First-principles data

Formula, Space group, System, observed, Functional, Remark, Atomic volume [Å³/atom]
LaRhAs, "P63/mmc, no. 194", -, LaRhAs (I41md): volume 21.84 Å³/atom (diffraction), DFT (PBEsol), -, 21.3
FeCo2In4, "I4/mmm, no. 139", -, -, DFT (PBEsol), doubtful, 16.6
MnGa4, "Im-3m, no. 229", (001) in-plane biaxial strain of +2%, -, DFT (r2SCAN), -, 17.8
W6AlSi, "Pm-3, no. 200", -, -, hybrid DFT (HSE06), -, 15.0
alpha-SnS, "Pnma, no. 62", uniaxial strain ε = -2% along [001], unstrained SnS (Pnma): volume 24.19 Å³/atom (diffraction), DFT (PBEsol), doubtful: it relaxed to a cell whose proportions differ from the given one's by over 8%, 23.3
ordered Si0.5Ge0.5Cl2, "Pmn21, no. 31", (100) in-plane biaxial strain of +1%, -, DFT (LDA), -, 26.0
TaRuCo, "P63/mmc, no. 194", uniaxial strain ε = -1.5% along [0001], -, DFT (LDA), -, 13.1
CoAuCu, P3m1, -, -, hybrid DFT (HSE06), -, 14.6
Si3Ge2Sn, "I-4m2, no. 119", -, -, GFN1-xTB (tight binding), -, 24.1
ordered In0.25Ga0.25Al0.5N, "R-3m, no. 166", (0001) in-plane biaxial strain of +2%, -, DFT (PBEsol), -, 10.0
FrCsAt2, "P4/mmm, no. 123", (001) in-plane biaxial strain of +0.8%, -, r2SCAN+rVV10+SOC, -, 51.9
BaCO3, "R3m, no. 160", -, BaCO3 (Pnma): volume 15.19 Å³/atom (diffraction), hybrid DFT (HSE06), -, 15.3
HfSnSe2Te2, "P3m1, no. 156", -, -, rVV10, -, 29.7
Nb4B2SnSe, P-6m2, -, -, SOGGA, -, 15.3
Ca3MgC8, Immm, -, -, PET-OMAD-S (machine-learned potential), -, 15.8
hexagonal Co3N, -, uniaxial strain ε = +1.5% along [0001], -, DFT (PBEsol), -, 9.3
Hf3C2P, "P-3m1, no. 164", -, -, r2SCAN-L, -, 14.2
InGa6P7, "R3m, no. 160", (0001) in-plane biaxial strain of +1%, -, DFT (r2SCAN), -, 21.3
PtPbSe, "Pca21, no. 29", -, -, rev-vdW-DF2, -, 23.1
CrPb2, "P6222, no. 180", -, -, hybrid DFT (HSE06), not the ground state, 26.3
In2Al5N4As3, "Cm, no. 8", -, -, MACE-MPA-0 (machine-learned potential), doubtful: it relaxed to a cell whose proportions differ from the given one's by over 8%, 16.3
WPt4, "I4/m, no. 87", -, -, HSE03, -, 15.1
ordered AlP0.5Sb0.5, "Pmc21, no. 26", -, -, PET-MAD-S 1.6 (machine-learned potential), -, 24.7
D022 TaNi3, "I4/mmm, no. 139", -, volume 12.26 Å³/atom (diffraction), PET-OMat-S (machine-learned potential), -, 12.3